crystal	symmetry	system	measured	functional	remark	result
γ-TiH	No. 131	-	-	WC	-	computed band gap 0.00 eV
ordered In₀.₅Al₀.₅N	No. 160	-1.6% [0001] uniaxial strain	-	DFT-PBE	-	lattice constant a 3.345 Å; lattice constant c 32.60 Å; density 5.356 g/cm³; mean distance to the nearest neighbour 1.978 Å; shortest distance from Al to its first shell of neighbours 1.857 Å; longest distance from Al to its first shell of neighbours 2.011 Å
ordered Ga₀.₅In₀.₅Sb	No. 156	biaxial ε∥ = +1%, (0001) plane	-	PET-OMat-S (machine-learned potential)	-	energy relative to the unstrained cell 1.919 meV/atom; mean in-plane stress, positive in tension 0.876 GPa
MnZn₄S₅	No. 156	ordered P3m1 structure with 20% unlike-atom pairs	-	DFT-PBE	-	magnetic moment 0.50 μB/atom
TiVMnFe	No. 99	P = 2.5 GPa	-	DFT-PBEsol	-	mean Fermi velocity 3.545 10⁵ m/s
Sr2GaMnO5F	Pmmm	+3% shear strain between [100] and [001]	-	DFT-r2SCAN	not the ground state	largest spin moment on one atom 2.445 μB
MnBr₂	No. 12	-	MnBr2 (CdI2 type, P-3m1): ordered moment = 5 μB (for Mn)	DFT-r2SCAN	-	largest spin moment on one atom 4.497 μB
SnO₂	No. 87	-1.6% [001] uniaxial strain	-	vdW-DF-cx	doubtful	hole mass (harmonic mean over directions) 8.297 m_e
cubic BaTiO3	Pm-3m	+3% biaxial strain in the (001) plane	unstrained BaTiO3 (Pm-3m): volume = 13.61 Å³/atom (diffraction)	rigid-ion Morse (force field)	-	volume 13.2 Å³/atom
Sr₃NbTi₂O₉	No. 123	biaxial ε∥ = -3%, (001) plane	-	MACE-MPA-0 (machine-learned potential)	-	energy relative to the unstrained cell 29.06 meV/atom; mean in-plane stress, positive in tension -12.99 GPa
Hf₃AlN	No. 63	biaxial ε∥ = +0.75%, (001) plane	-	PET-OMat-S (machine-learned potential)	-	energy relative to the unstrained cell 1.773 meV/atom; mean in-plane stress, positive in tension 2.134 GPa
CdZn₂SeTe₂	No. 8	biaxial ε∥ = -2.4%, (010) plane	-	vdW-DF2	-	hole mass (harmonic mean over directions) 0.179 m_e